## rhombohedral ordered Si0.75Ge0.25O2 [No. 148]
GGA-PBEsol results
a: 6.467 Å
unit cell dimension c: 7.642 Å
density: 5.127 g/cc
mean nearest-neighbor separation: 1.811 Å
shortest Si–neighbor distance in the first coordination shell: 1.784 Å
first-shell Si bond distance (max.): 1.867 Å

## orthorhombic O2Si [No. 70], +0.5% (001) biaxial strain
non-SCC DFTB (tight binding) results
energy relative to the unstrained structure: 0.276 meV atom⁻¹
average in-plane normal stress (+ tensile, − compressive): 0.677 GPa

## orthorhombic NiSi [No. 59]
GGA-PBEsol results
remark: doubtful: it includes the strain energy of another functional's geometry
energy relative to the Pnma phase: 43.76 meV atom⁻¹

## monoclinic ordered Ta0.5Nb0.5AsO5 [No. 6]
PET-OMat-S+D3(BJ) (machine-learned potential) results
minimum optical phonon frequency ω_min at the Γ point (imaginary modes negative): 44.12 cm^-1

## orthorhombic AgCuNiSn [No. 25], +3% uniaxial deformation along [001], cell otherwise fixed
GGA-PBE results
mean nearest-neighbor separation: 2.700 Å
shortest Cu–neighbor distance in the first coordination shell: 2.707 Å
first-shell Cu bond distance (max.): 3.128 Å

## HfW3Se8 [P1]
GGA-PBEsol results
V/N: 19.4 Å³/atom

## cubic B6La [No. 221]
PET-MAD-S 1.6 (machine-learned potential) results
remark: without LO-TO splitting
highest phonon wavenumber at q = 0 (without LO–TO splitting): 1032 cm^-1
experimental value: highest zone-centre phonon = 1256 cm⁻¹ (single crystal, A1g mode, highest of the Raman-active modes, Raman scattering)

## wurtzite InN [P63mc], -1.5% uniaxial strain along [0001]
GFN1-xTB (tight binding) results
V/N: 17.3 Å³/atom
experimental value: unstrained InN (P63mc): volume = 15.39 Å³/atom (diffraction)